{"compound": "Co3Fe", "space_group": "Pm-3m", "system": "in the unit cell of Pt3Fe", "method": "GGA-PBE", "electronic density of states near the Fermi level (within about 0.2 eV) [states/eV per atom]": 1.247, "mean Fermi speed [10⁵ m/s]": 2.901, "spin polarization near E_F [%]": -74.33, "maximum spin magnetic moment on a single atom [Bohr magnetons]": 2.940}
{"compound": "corundum-type Mg4Ta2O9", "system": "(11-20) in-plane biaxial strain of +2.4%", "method": "GGA-PBEsol", "volume per atom [Å3/atom]": 11, "lab value": "unstrained Mg4Ta2O9 (P-3c1): volume 10.82 Å³/atom (diffraction)"}